Calculated properties

| Formula | Space group | Case | lab value | Theory | Volume [Å³/atom] |
|---|---|---|---|---|---|
| PbCuPd2 | P-6m2 | at 4 GPa | - | DFT-LDA | 16.1 |
| tungsten(VI) chloride | Im-3m | -0.5% biaxial strain in the (001) plane | unstrained WCl6 (R-3): volume 25.50 Å³/atom (diffraction) | rev-vdW-DF2 | 34.2 |
| Al6AgAuHf4 | C2/m | +2% biaxial strain in the (001) plane | - | GGA-PBEsol | 17.5 |
| ordered Ge0.125Si0.875C | Cm | - | - | GGA-PBEsol | 10.5 |
| PbKCO3F | P-6m2 | - | - | GGA-PBE | 17.3 |
| Ba2SrCaTi4O12 | I4/mmm | -3% biaxial strain in the (110) plane | - | PET-OMAD-S (machine-learned potential) | 11.6 |
| Mo3WSe2Te6 | P3m1 | +2.4% biaxial strain in the (0001) plane | - | r²SCAN+rVV10 | 25.2 |
| FeNi4Co3 | P2/m | - | - | SevenNet-0 (machine-learned potential) | 10.9 |
| tetragonal hafnium(IV) oxide | - | -2.4% biaxial strain in the (001) plane | unstrained HfO2 (P21/c): volume 11.53 Å³/atom (diffraction) | PET-MAD-S 1.6+D3(BJ) (machine-learned potential) | 10.6 |
| Hg4MgSe2Te3 | I-4m2 | - | - | PET-MAD-S 1.6 (machine-learned potential) | 32.4 |
| CuNbO3 | R-3c | -2% uniaxial strain along [11-20] | unstrained CuNbO3 (C2/m): volume 13.54 Å³/atom (diffraction) | GGA-PBE | 11.2 |
| GaInO3 II | - | +1.5% uniaxial strain along [0001] | unstrained GaInO3 (P63/mmc): volume 11.42 Å³/atom (diffraction) | GGA-PBEsol | 11.6 |
| W7Na | P-4m2 | -1.5% biaxial strain in the (110) plane | - | GGA-PBE | 16.3 |
| FeMn | Pm-3m | at 10 GPa | - | GGA-PBE | 10.7 |
| Ge2ZrSnO6 | R3m | +2% biaxial strain in the (10-10) plane | - | DFT-LDA | 13.9 |
| Ti5NbHf2Si8 | Pmm2 | +2.4% biaxial strain in the (010) plane | - | r²SCAN | 16.0 |
| Zr2MgN3Br | P4/mmm | - | - | GGA-PBEsol | 14.1 |
| BiMnO3 | P4mm | at 6 GPa | - | GGA-PBEsol | 11.4 |
| alpha-trimagnesium diantimonide | - | - | volume 26.18 Å³/atom (diffraction) | optB86b-vdW | 26.2 |
| YIn2N3 | Immm | - | - | MACE-MPA-0 (machine-learned potential) | 13.6 |
| Ta2CuP3F3 | Cm | - | - | PBE+D3(BJ) | 16.3 |
| CoPtO2 | R-3m | -4.5% uniaxial strain along [11-20] | - | r²SCAN | 10.0 |
| SnPtHf | F-43m | - | volume 20.94 Å³/atom (diffraction) | GGA-PBE | 21.6 |
| HfAl2BaO6 | R32 | - | - | GGA-PBEsol | 10.8 |
| WSnO5 | Pmc21 | +1% biaxial strain in the (100) plane | - | PET-OMat-S (machine-learned potential) | 18.0 |
| Al2Ta3C3Si2 | R3m | +1.5% biaxial strain in the (10-10) plane | - | GGA-PBEsol | 13.0 |
| Pd | Fm-3m | -2% biaxial strain in the (110) plane | unstrained Pd (Fm-3m): volume 14.71 Å³/atom (diffraction) | GFN1-xTB (tight binding) | 15.7 |
| AlTc2 | I4/mmm | -1.5% uniaxial strain along [001] | - | GGA-PBEsol | 13.7 |
| HfTiCrN3 | P3m1 | -1% biaxial strain in the (0001) plane | - | GGA-PBE | 9.9 |
| D03 GaFe3 | Fm-3m | - | GaFe3 (Pm-3m): volume 12.67 Å³/atom (diffraction) | GGA-PBE | 11.9 |
| α-quartz silicon(IV) oxide | - | - | volume 12.62 Å³/atom (diffraction) | MACE-MPA-0 (machine-learned potential) | 13.4 |
| Ga3Ag3TaY | P-4m2 | +1.5% biaxial strain in the (110) plane | - | PET-OMAD-S (machine-learned potential) | 18.1 |